Simulation summary

[r2SCAN meta-GGA] monoclinic niobium oxyphosphate (remark: without LO-TO splitting): highest zone-center phonon = 1232 cm⁻¹
[r2SCAN meta-GGA] cubic zirconium vanadate [Pa-3] (remark: without LO-TO splitting): highest zone-center phonon = 1046 cm⁻¹; vs lab value: highest zone-centre phonon = 1023 cm⁻¹ (powder, 295 K, Raman)
[r2SCAN meta-GGA] monoclinic ThOBr2 [P2_1/m] (remark: without LO-TO splitting): highest zone-center phonon = 496 cm⁻¹
[r2SCAN meta-GGA] SrCa3Sb2O [Imm2] (remark: without LO-TO splitting): highest zone-center phonon = 373 cm⁻¹
[r2SCAN meta-GGA] orthorhombic Sn3SeS2 [Pnma] (remark: without LO-TO splitting): highest zone-center phonon = 279 cm⁻¹
[r2SCAN+rVV10] tetragonal ordered K0.5Li0.5BeF3 [I4_1/a] (remark: without LO-TO splitting): highest zone-center phonon = 1017 cm⁻¹
[r2SCAN+rVV10] Zn3Ge2Te5 [P3m1] (remark: without LO-TO splitting): highest zone-center phonon = 199 cm⁻¹
[r2SCAN meta-GGA] orthorhombic holmium scandate [Pnma] (remark: without LO-TO splitting): highest zone-center phonon = 671 cm⁻¹